HSE06@PBE run on ZrO2 (P42/nmc), +2.4% biaxial strain in the (001) plane finished: calculated electronic band gap = 5.58 eV; vs lab value: unstrained ZrO2 (tetragonal, P42/nmc): band gap 5.8 eV
rev-vdW-DF2 run on trigonal Ge₂SbBiS₅ (No. 156) finished: electron effective mass = 0.23 m_e
DFT-PBEsol run on monoclinic TiZrHf₂O₈ (No. 8), uniaxial strain ε = +3% along [001] finished: longest Ti bond length in the first coordination shell = 2.064 Å, ⟨ε⊥⟩ = -0.937 %
r2SCAN+rVV10 run on Li2TaNbO6 (R3) finished: calculated electronic band gap = 3.93 eV
PET-OMat-S (machine-learned potential) run on Cu2SnBi (P-6m2) finished: elastic tensor component C44 = 35.02 GPa, ν (Hill average) = 0.331, longitudinal wave speed cL in a polycrystal = 3.456 km/s, shear sound speed (polycrystalline) = 1.736 km/s, elastic Debye temperature θD = 211.6 K
GFN1-xTB (tight binding) run on WSe3 (P4/ncc), -1% biaxial strain in the (001) plane finished: calculated direct band gap = 0.448 eV
PET-MAD-S 1.6 (machine-learned potential) run on trigonal CrRe₂ (No. 164), under biaxial strain of -2.4% in the (10-10) plane finished: mean atomic volume = 13.5 Å^3/atom
r2SCAN+rVV10 run on GeSb₂S₄, sheet (remark: doubtful) finished: CBM depth below vacuum = 4.87 eV
DFT-PBEsol run on orthorhombic Al₂GaSb₃ (No. 44), uniaxial strain ε = +2.25% along [010] finished: mean atomic volume = 29.4 Å^3/atom
SevenNet-0 (machine-learned potential) run on rhombohedral GeSi₄ (No. 160), uniaxial strain ε = +2% along [0001] finished: energy difference ΔE with respect to the unstrained lattice = 3.036 meV per atom, stress along the uniaxial loading direction (positive for tension) = 2.265 GPa
DFT-PBEsol run on rhombohedral ZnCdLi₂F₆ (No. 146) finished: mean atomic volume = 11.1 Å^3/atom
WC run on GeSiS4 (I-4) finished: electron effective mass = 0.80 m_e
MACE-MPA-0+D3(BJ) (machine-learned potential) run on rhombohedral BiSbSe₃ (No. 160) finished: K0 = 36 GPa
PET-MAD-S 1.6 (machine-learned potential) run on monoclinic TaZrSi₂ (No. 11) finished: K0 = 166 GPa
DFT-r2SCAN run on rock-salt ThN (Fm-3m) (remark: without LO-TO splitting) finished: maximum zone-center phonon frequency (no LO-TO splitting) = 357 cm^-1
EAM (force field) run on Co2Al5 (P63/mmc), -3% biaxial strain in the (0001) plane finished: energy difference ΔE with respect to the unstrained lattice = 6.074 meV per atom, average in-plane normal stress (+ tensile, − compressive) = -2.543 GPa
DFT-PBE run on InAlN2 (P3m1), -2% biaxial strain in the (0001) plane finished: energy difference ΔE with respect to the unstrained lattice = 10.14 meV per atom, average in-plane normal stress (+ tensile, − compressive) = -6.229 GPa
DFT-PBE run on Pt2SbAs (P-6m2), +2% biaxial strain in the (0001) plane finished: Fermi-surface average of vF = 7.337 10⁵ m/s
DFT-PBE run on ScSbSe2Te, sheet, +2% biaxial strain in its plane finished: energy difference ΔE with respect to the unstrained lattice = 5.699 meV per atom, average in-plane stress (tensile positive) = 1.646 N/m
DFT-PBE run on trigonal MgHgSe₂ (No. 156), P3m1 site ordering, fraction of unlike pairs = 12% (remark: doubtful: it includes the strain energy of another functional's geometry) finished: energy relative to the P63mc ordering = -10.34 meV per atom
LAK run on NaLaZr2O6 (Pmma) (remark: doubtful) finished: hole effective mass (harmonic mean over directions) = 1.232 m_e
HSE06@PBE run on trigonal W₂Se₃Te (No. 156) finished: calculated electronic band gap = 1.26 eV
WC run on cubic hafnium disilicide (No. 225) (remark: doubtful: it includes the strain energy of another functional's geometry) finished: total energy with respect to the Fddd structure = 798.5 meV per atom
DFT-PBE run on orthorhombic ZrHf₄Pb₅O₁₅ (No. 35), +2% biaxial strain parallel to (001), zero out-of-plane strain (remark: doubtful) finished: energy difference ΔE with respect to the unstrained lattice = 10.30 meV per atom
DFT (LDA) run on tetragonal Pb₃NiP₄ (No. 121), under biaxial strain of -1% in the (100) plane finished: DOS within ~0.2 eV of EF = 0.177 states/eV per atom, energy difference ΔE with respect to the unstrained lattice = 1.217 meV per atom, average in-plane normal stress (+ tensile, − compressive) = -0.852 GPa
GLLB-SC run on hexagonal tungsten(IV) sulfide (No. 194), +1.6% biaxial strain parallel to (0001), zero out-of-plane strain finished: calculated electronic band gap = 1.32 eV; vs lab value: unstrained WS2 (2H, P63/mmc): band gap 1.35 eV
GFN1-xTB (tight binding) run on monoclinic AlGa₃InN₅ (No. 8), uniaxial strain ε = +3% along [100] finished: mean atomic volume = 13.7 Å^3/atom
DFT-PBEsol run on rhombohedral SnAl₂BaO₆ (No. 155), pressurized to 5 GPa (remark: doubtful: the gap is so narrow that the bands may be inverted) finished: hole effective mass (harmonic mean over directions) = 1.003 m_e
DFT-r2SCAN run on CuO (Cmce) (remark: doubtful) finished: DOS within ~0.2 eV of EF = 0.770 states/eV per atom
HSE03 run on monoclinic Ti₃SiO₈ (No. 10) finished: calculated electronic band gap = 2.75 eV
PET-OMAD-S (machine-learned potential) run on trigonal Mo₂SSe₃ (No. 164) (remark: doubtful: it includes the strain energy of another functional's geometry) finished: heat of formation = -0.77 eV/atom
PBE+U run on monoclinic VMn₂SrO₆ (No. 12) finished: heat of formation = -2.38 eV/atom